Calculated properties

Ge3Si11 in R3m, +2.4% uniaxial deformation along [1-100] by HSE06 -> computed bandgap 0.96 eV
VNbMoP3 in R3, -1.6% biaxial strain in the (0001) plane by HSE06 -> computed bandgap 0.00 eV
NaSrP in P4/nmm by HSE06 -> computed bandgap 0.87 eV
half-Heusler YPtSb by HSE06 -> computed bandgap 0.98 eV [experiment: band gap = 0.16 eV (high-temperature resistivity)]
V2TaSi2 in P4/mbm by HSE06 -> computed bandgap 0.00 eV
ordered Mg0.25Hg0.25Zn0.5S in P3m1 by SCAN -> computed bandgap 1.31 eV
CsHS in P2_1/m by HSE06 -> computed bandgap 4.25 eV
LiNbO3-type ZnSnO3, +4.5% uniaxial deformation along [1-100] by DD-r2SCANH -> computed bandgap 3.85 eV [experiment: unstrained ZnSnO3 (R3c): band gap = 3.4 eV]
ZnGaSnBi3 in C2 by r2SCAN+SOC -> computed bandgap 0.00 eV
Ba3BSbO3 in P63/mmc by r2SCAN0+SOC -> computed bandgap 3.18 eV
Hf2PtSe3STe2 in Cm by rVV10 -> computed bandgap 0.18 eV
MgC2 in P4_2/mnm, +0.8% equibiaxial strain in (110) by sX-LDA -> computed bandgap 3.45 eV
InGaAl3As5 in Imm2, on the lattice of InGaAl3P5 by HSE06 -> computed bandgap 1.83 eV
Cs2CdZnF6 in Fm-3m by evGW0@r2SCAN -> computed bandgap 7.28 eV
PbSi7C8 in R3m by r2SCAN+SOC -> computed bandgap 0.34 eV
ZrPt3Si2 in P6/mmm by HISS -> computed bandgap 0.00 eV